Computed values

In experiments on Cu3AsS4 (Pmn21), the formation enthalpy is -172.2 kJ/mol, or -0.2231 eV/atom (powder, 298 K, EMF). r2SCANh predicts that tetragonal Cu₃AsS₄ has a formation energy of -0.31 eV per atom.
r²SCAN gives GeAs (space group C2/c, No. 15) a formation energy of -0.03 eV per atom.
r2SCAN+U+rVV10 predicts that CuSb6O8(SO4)2 (space group P-1) has a formation energy of -1.47 eV per atom.
r2SCAN+D4 predicts that Nd₂O₂(CN₂) (space group P3̄m1, No. 164) has a formation energy of -2.31 eV per atom.
r²SCAN gives Sn2GeMo3O12 (space group Pnma) a formation energy of -1.85 eV per atom.
r²SCAN gives AlTcN₂ (space group P4̄m2, No. 115) a formation energy of -0.54 eV per atom.
r²SCAN gives LiSbO₃ (space group C2/m, No. 12) a formation energy of -1.84 eV per atom.
r2SCAN+rVV10 predicts that MgZn3O4 (space group I-42m) has a formation energy of -1.97 eV per atom.
r²SCAN gives RbIn₃₁ (space group I4/mmm, No. 139) a formation energy of 0.00 eV per atom.
Experiment gives RuO4 (phase not stated) a formation enthalpy of -239.3 kJ/mol. r²SCAN gives RuO₄ (space group I4̄3m, No. 217) a formation energy of -0.67 eV per atom.
r²SCAN predicts that HfSi2 (space group P4/nmm) has a formation energy of -0.23 eV per atom.
r2SCAN+rVV10 predicts that GdSnI8O23Cl (space group P1) has a formation energy of -0.70 eV per atom.